Calculated properties

[DFT (PBE)] TiNiCuZn (P4mm): ΔEf = -0.22 eV atom⁻¹
[r2SCAN meta-GGA] hexagonal diamond silicon (P6_3/mmc): elastic stiffness coefficient c33 = 226.9 GPa, elastic stiffness coefficient c44 = 53.71 GPa, VRH Poisson's ratio = 0.216, Vickers hardness (empirical model) = 10.26 GPa, polycrystalline longitudinal sound velocity = 9.004 km/s, polycrystalline shear wave velocity = 5.420 km/s [experimental value: Si (Fd-3m): longitudinal speed of sound = 9 km/s (293 K); Si (cubic, Fd-3m): Knoop hardness = 11.28 GPa (298 K), transverse speed of sound = 5.344 km/s (0 K); Si (diamond, Fd-3m): Poisson's ratio = 0.27 (single crystal, 300 K)]
[DFT (PBE)] ordered AlAs0.5P0.5 (P-4m2), +3% uniaxial deformation along [001]: cell volume per atom = 22.6 A^3/atom
[r2SCAN+D3(BJ)] Ti2Sn2S5Se3 (Pm), -1.6% uniaxial deformation along [100]: calculated band gap = 0.00 eV
[MACE-MPA-0 (machine-learned potential)] HfSnS4 (Imma), -1.5% biaxial strain in the (010) plane: cell volume per atom = 23.4 A^3/atom
[DFT (PBE)] zinc-blende ZnSe (F-43m): cell volume per atom = 23.5 A^3/atom [experimental value: volume = 22.55 Å³/atom (diffraction)]
[DFT (PBE)] HgZnO2 (Cmmm): maximum distance from Zn to its first-shell neighbors = 2.017 Å
[DFT (PBE)] Pb2TiSnO6 (P4/mmm): ΔEf = -1.79 eV atom⁻¹
[PBE+D3(BJ)] clinoenstatite-type magnesium metagermanate (remark: doubtful: it includes the strain energy of another functional's geometry): ΔEf = -2.19 eV atom⁻¹ [experimental value: MgGeO3 (phase not stated): formation enthalpy = -1208.3 kJ/mol (298 K)]
[DFT (PBEsol)] HfZrGe2O8 (P2), biaxially strained by -0.5% in the (100) plane: cell volume per atom = 12.1 A^3/atom
[DFT (PBE)] YLuV2O8 (I-4m2), +3% equibiaxial strain in (001), other strain components zero: average nearest-neighbour interatomic distance = 1.835 Å, distance from oxygen to the closest atom in its first coordination shell = 1.727 Å, maximum distance from O to its first-shell neighbors = 1.729 Å
[DFT (PBEsol)] ZnAl (Fd-3m) (remark: doubtful): cell volume per atom = 15.9 A^3/atom
[DFT (PBE)] ordered Cs0.75Rb0.25F (Cmmm): ΔEf = -2.63 eV atom⁻¹
[TPSS] LaYTi2O6 (P4/mmm): density of electronic states g(E) within roughly 0.2 eV on either side of the Fermi level = 0.406 states/eV per atom
[PBE+D3(BJ)] ZnSnO3 (R3c), +2% biaxial strain in the (0001) plane: cell volume per atom = 11.9 A^3/atom
[DFT (PBEsol)] AlAs (F-43m), on the lattice of AlP: average high-frequency dielectric constant = 9.076, long-wavelength refractive index n∞ averaged over polarisation directions = 3.013, birefringence Δn (ne − no) = 0.000 [experimental value: unstrained AlAs (F-43m): refractive index = 3.1 (at 676.6 nm); unstrained AlAs (zincblende, F-43m): electronic permittivity = 8.18]
[DFT (PBEsol)] yavapaiite-type BaMoP2O8, biaxially strained by +2% in the (001) plane: magnetic moment per atom = 0.17 μB per atom
[DFT (PBE)] ordered Zr0.25Hf0.75O2 (I-42d): configurational energy (P-4m2 ordering taken as zero) = 0.346 meV atom⁻¹, direction-averaged hole mass mh (harmonic mean) = 1.914 m₀
[GW (G₀W₀@PBE)] 4H-silicon carbide, biaxially strained by -2.4% in the (0001) plane: calculated band gap = 2.87 eV [experimental value: unstrained SiC (4H, P63mc): band gap = 3.26 eV (indirect)]
[GFN1-xTB (tight binding)] Al4As3Sb (R3m), +2.4% biaxial strain in the (10-10) plane: ΔE vs. the undeformed cell = 8.017 meV atom⁻¹, direction-averaged in-plane stress σip (positive for tension) = 2.346 GPa
[SevenNet-l3i5 (machine-learned potential)] Mg3ZnF8 (Cmmm): bulk elastic modulus = 90 GPa
[DFT (PBE)] ZrWMo2N4 (P2/m): cell volume per atom = 10.7 A^3/atom
[CHGNet 0.3.0 (machine-learned potential)] Si2N2O (Cmc21): cell volume per atom = 12.2 A^3/atom [experimental value: volume = 11.76 Å³/atom (diffraction)]
[DFT (PBEsol)] SrBaRu2O6 (P4/mmm), -1.5% equibiaxial strain in (001), other strain components zero (remark: doubtful): ΔE vs. the undeformed cell = 8.906 meV atom⁻¹